We ran LAK on AlB7Sb8 [Imm2, no. 44] (remark: doubtful: it includes the strain energy of another functional's geometry) and found that its enthalpy of formation is 0.5 eV atom⁻¹.

We ran DFT-r2SCAN on a copper-for-cobalt substitution (Cu(Co)) in intermetallic CrCoPt2 [P4/mmm, no. 123] (1 in 8) and found that its ΔE_sub is -0.6 eV.

When the (100) facet of nickel germanide (Ni5Ge) [Cmmm, no. 65] (7.1 Å film) is calculated with DFT-PBEsol, the workfunction is 5.0 eV.

When Sn7SiC4Ge4 [Cm] is calculated with DFT-r2SCAN, the electronic density of states near the Fermi level (within about 0.4 eV) is 0.074 states/eV per atom and the alloy formation enthalpy from the Pmc21 parent compounds Si2CGe and Sn2CGe is -0.968 meV atom⁻¹.

We ran DFT-HSE06 on a silicon-for-phosphorus substitution (Si(P)) in Al6PAsSb4 [P1, no. 1] (1 in 4) (remark: doubtful: the k-mesh, or the interpolation on it, may be too coarse) and found that its computed largest energy gap near the Fermi level is 1.441 eV.

We ran DFT (LDA) on the (001) facet of neptunium boride (NpB12) [Fm-3m, no. 225] (3.7 Å film) and found that its workfunction is 6.0 eV.

We ran mBEEF on the (110) facet of intermetallic Ti5Ru4Ga [P4/mmm, no. 123] (8.7 Å film) (remark: doubtful: it includes the strain energy of another functional's geometry) and found that its surface energy is 2.3 J m-2.

We ran DFT-HSE06 on an indium-for-arsenic substitution (In(As)) in Cs2RbAsF6 [Fm-3m, no. 225] (1 in 4) and found that its computed largest energy gap near the Fermi level is 5.170 eV and its computed energy gap between occupied and unoccupied states is 5.170 eV.

We ran DFT-HSE06 on a neutral tin antisite on the selenium site (Sn(Se)) (next to 3 Ge and 3 Sn) in Sn3Ge4Se2Te5 [Cm, no. 8] (42-atom cell) and found that its computed energy gap between occupied and unoccupied states is 0.000 eV.

When a manganese-for-cobalt substitution (Mn(Co)) in intermetallic ScCoAl5 [P4/mmm, no. 123] (1 in 4) is calculated with TM, the ΔE_sub is 1.2 eV.

We ran DFT-HSE06 on a selenium-for-sulfur substitution (Se(S)) in titanium copper sulfide (TiCu3S4) [P-43m, no. 215] (1 in 16) and found that its electronic density of states near the Fermi level (within about 0.4 eV) is 0.597 states/eV per atom.

We ran MACE-MPA-0 (machine-learned potential) on the (010) facet of marcasite-type OsTe2 (12.8 Å film) and found that its surface energy is 0.8 J m-2.

When yttrium lutetium sulfide (YLuS3) [Cmcm, no. 63] is calculated with DFT (LDA), the enthalpy of formation is -2.2 eV atom⁻¹.

We ran PET-MAD-S 1.6 (machine-learned potential) on Nb substituting for W (site 3 of 3) in W3ReSe8 [Pmm2] (1 in 6) (remark: doubtful: it includes the strain energy of another functional's geometry) and found that its ΔE_sub is -1.3 eV.

When a neutral selenium antisite on the indium site (Se(In)) (site 1 of 3) in a sheet of ordered In0.875Ga0.125Se (32-atom cell) is calculated with r2SCAN+D3(BJ) (remark: doubtful), the ionization potential is 6.2 eV.

We ran DFT-r2SCAN on a boron-for-oxygen substitution (B(O)) in lanthanum bismuth oxide (La2BiO2) [I4/mmm, no. 139] (25% B) and found that its c-axis length is 12.55 angstrom, its average bond length at the dopant site (4 nearest neighbors) is 2.587 angstrom and its ΔV_atom/V_atom is -0.535 %.

When a neutral tantalum vacancy (V(Ta)) in tantalum niobium tungsten carbide (TaNbW2C3) [R3m, no. 160] (28-atom cell) is calculated with BEEF-vdW, the electronic density of states near the Fermi level (within about 0.4 eV) is 0.393 states/eV per atom.

When a niobium-for-germanium substitution (Nb(Ge)) in ilmenite-type ZnGeO3 [R-3, no. 148] (25% Nb) is calculated with DFT-r2SCAN, the net spin magnetization integrated over the cell is 0.951 μB and the largest local spin magnetic moment μ_spin is 0.492 μB.

In the lab, YbMn2Ge2 (I4/mmm) shows an ordered moment of 3.03 μB (powder, for Mn, 10 K, neutron diffraction). When YbMn2Ge2 [I4/mmm] is calculated with DFT-r2SCAN (remark: 4f moments left out), the electronic density of states near the Fermi level (within about 0.4 eV) is 0.497 states/eV per atom, the degree of spin polarisation around EF is -29.49 % and the largest local spin magnetic moment μ_spin is 2.646 μB.

When a neutral Ce vacancy in CeMo2CSi2 [P4/mmm] (24-atom cell) is calculated with DFT-PBEsol, the electronic density of states near the Fermi level (within about 0.4 eV) is 0.886 states/eV per atom.

When a scandium-for-titanium substitution (Sc(Ti)) (site 1 of 2) in titanium tantalum niobium carbide (Ti2TaNbC4) [P4mm, no. 99] (1 in 8) is calculated with DFT-PBEsol, the electronic density of states near the Fermi level (within about 0.4 eV) is 0.273 states/eV per atom.

When the (010) surface of Sr2ZrO4 [Pbam] (5.1 Å film) is calculated with DFT-HSE06, the electron affinity χ is 1.2 eV.

We ran DFT (LDA) on the (010) facet of Sc4N2Se3 [C2/m, no. 12] (3.7 Å film) (remark: doubtful: it includes the strain energy of another functional's geometry) and found that its surface energy is 0.9 J m-2.

When La3As2S [Immm] is calculated with DFT-PBEsol, the mean atomic volume is 27 Å3/atom.

We ran DFT-HSE06 on Bi2SbAu3F18 [Immm] and found that its computed bandgap is 0.0 eV.

When the (10-10) facet of intermetallic SrAu2AgZn2 [P-3m1, no. 164] (11.6 Å film) is calculated with MS-B86bl (remark: doubtful: it includes the strain energy of another functional's geometry), the surface energy is 1.0 J m-2.

When intermetallic W4Mo5 [I4/mmm, no. 139] is calculated with DFT-HSE06, the electronic density of states near the Fermi level (within about 0.2 eV) is 0.384 states/eV per atom.

When intermetallic Mg3Ga [R-3m, no. 166] is calculated with DFT-PBEsol, the electronic density of states near the Fermi level (within about 0.4 eV) is 0.374 states/eV per atom.

We ran PET-MAD-S 1.6 (machine-learned potential) on Cs substituting for Rb (site 1 of 3) in Rb3KAu2Sb2 [Pm] (1 in 12) and found that its ΔE_sub is 0.0 eV.

When the (110) facet of ordered Mg0.5Zn0.5Pd [P4/mmm, no. 123] (6.2 Å film) is calculated with DFT-r2SCAN, the surface energy is 1.3 J m-2.

When an arsenic-for-sulfur substitution (As(S)) (site 4 of 7) in Hf3ZrS7Te [P3m1, no. 156] (1 in 28) is calculated with r2SCAN+D3(BJ), the electronic density of states near the Fermi level (within about 0.4 eV) is 0.163 states/eV per atom.

We ran DFT-HSE06 on the (010) facet of Ba2GeNAs [P21/m, no. 11] (6.3 Å film) and found that its ionization potential is 2.9 eV.